Simulation summary

- β-silicon nitride: PET-OMAD-S+D3(BJ) (machine-learned potential) volume 10.4 Å³/atom [measured: volume = 10.39 Å³/atom (200 K, diffraction)]
- TaNbC (P3m1, No. 156), uniaxially strained by +1.5% along [0001]: PET-OMAD-S (machine-learned potential) volume 13.8 Å³/atom